Computed values

- Ag2 Ge1 Si1 Sr2 (P4mm, no. 99): mBEEF formation energy from the elements -0.34 eV per atom
- Li2 O4 Sr1 Ti1 (I-42m, no. 121): PBEsol hole conductivity effective mass (directional harmonic mean) 2.729 m0, polycrystalline shear modulus in the Voigt-Reuss-Hill approximation 40.50 GPa, E_VRH 104.9 GPa, c11 184.5 GPa, c12 55.19 GPa
- Pd1 Pt1 Ti6 (Pm-3, no. 200), +2.25% isotropic strain within the (110) plane: HSE06 density of electronic states g(E) within roughly 0.2 eV on either side of the Fermi level 0.822 states/eV per atom, strain energy 8.782 meV per atom, average in-plane stress (tensile positive) 3.825 GPa
- As1 B2 Sb1 (P-4m2, no. 115), +1.5% [100]/[001] shear strain: TM strain energy 1.307 meV per atom, shear stress σs 1.795 GPa
- Al2 Ru1 (Fddd, no. 70), +0.5% isotropic strain within the (100) plane: PBEsol lowest zone-center optical phonon frequency (negative if imaginary) 133.1 cm-1
- As1 Bi2 P1 Sc4 (P2/m, no. 10): r²SCAN shortest Sc–X distance (X in the first shell) 2.705 Å, longest Sc bond length in the first coordination shell 3.001 Å
- K2 O6 Sn1 Te1 (R3, no. 146): r²SCAN (remark: doubtful) hole conductivity effective mass (directional harmonic mean) 6.171 m0
- Al1 O2 Pd1 (P63/mmc, no. 194): r²SCAN electrical resistivity at 300 K 4.0 μΩ·cm
- RbCdSbCl6 (P312): PET-OMat-S+D3(BJ) (machine-learned potential) formation energy from the elements -1.47 eV per atom
- CdI2-type NiO2, +0.8% [1-100] uniaxial strain: HSE06+D3 lowest zone-center optical phonon frequency (negative if imaginary) 571.5 cm-1
- C4 Ca1 Y1 (Cmmm, no. 65), +3% strain along the [001] axis, no transverse cell relaxation: PBEsol density of electronic states g(E) within roughly 0.2 eV on either side of the Fermi level 0.154 states/eV per atom, strain energy 6.342 meV per atom, uniaxial normal stress (compression negative) 4.489 GPa
- Ge1 Ir1 Ti1 (P-6m2, no. 187): SevenNet-l3i5 (machine-learned potential) average volume per atom 15.5 Å³/atom
- B2 Ba1 Er1 O6 (R-3, no. 148): PBEsol formation energy from the elements -2.76 eV per atom
- Mg7 S3 Se1 Te3 (R3m, no. 160): PBEsol (remark: without LO-TO splitting) ω_max(Γ) 380 cm-1
- MgO (I4/m): DD-RSH-CAM calculated Eg 7.29 eV; vs lab value: MgO (Fm-3m): band gap 7.8 eV
- Ni3 Si3 Ti2 Zr1 (P3m1, no. 156): LDA hole conductivity effective mass (directional harmonic mean) 1.150 m0